First-principles data

Calculations on a (110) slab of BaRu2O8 (barium ruthenium oxide) (space group C2/m) (4.7 Å thick) with HSE06 yield a total magnetic moment per atom of 0.2 μB per atom.

With r2SCAN, we obtain for lanthanum cobalt manganese oxide (La2CoMnO6) (space group R-3) a total magnetic moment per atom of 0.6 μB per atom. Experimentally, La2CoMnO6 (P21/c) has a saturation moment per atom of 0.568 μB (powder, 5 K, vibrating-sample magnetometry at 5 T).

Calculations on a thin film exposing the (110) face of Fe4IrAl5 intermetallic (thickness t ≈ 8 Å) with HSE12 yield a total magnetic moment per atom of 1.1 μB per atom.

Calculations on MnRh2Pd6 intermetallic (space group C2/m) with PBEsol (remark: not the ground state) yield a total magnetic moment per atom of 0.4 μB per atom.

Calculations on a thin film exposing the (10-10) face of CoPt2O6 (cobalt platinum oxide) (~13 Å thick, indexed on the ordered crystal's axes, outermost O replaced by Se) with BEEF-vdW yield a total magnetic moment per atom of 0.4 μB per atom.

With PBEsol, we obtain for PtFeCaSr3O8 (space group Amm2) a total magnetic moment per atom of 0.3 μB per atom.

Calculations on Pt3V2S3Se7 (space group Cm) with rVV10 yield a total magnetic moment per atom of 0.1 μB per atom.

Calculations on a (101) film of Fe2Co4CGe2 (about 12 Å thick ({111} on the underlying cubic axes), with Pt for the outermost Co) with PBEsol yield a total magnetic moment per atom of 0.2 μB per atom.

With HSE06, we obtain for a (100) slab of Zr3Cr2N5 (zirconium chromium nitride) (space group C2/m) (17.5 Å thick) a total magnetic moment per atom of 0.5 μB per atom.

Calculations on a (100) slab of VRb2Cl3F (space group Immm) (4.2 Å thick) with r2SCAN (remark: not the ground state) yield a total magnetic moment per atom of 0.4 μB per atom.

With HSE06+D3(BJ), we obtain for a two-dimensional crystal of Nb3ReSe8 (niobium rhenium selenide) (space group Cm) (layer count 2) a total magnetic moment per atom of 0.2 μB per atom.

With PBEsol+SOC, we obtain for La3RhO7 (lanthanum rhodium oxide) (space group Cmcm) a total magnetic moment per atom of 0.2 μB per atom.